MnGa4 [Im-3m] | revPBE+D3 | local spin moment on Mn: 1.12 Bohr magnetons [experimental value: ordered moment 0.8 μB (cubic PtHg4 type, for Mn, 1.5 K, neutron powder diffraction)]
TaNi3 [P21/m] | DFT-PBEsol | enthalpy of formation: -0.39 eV per atom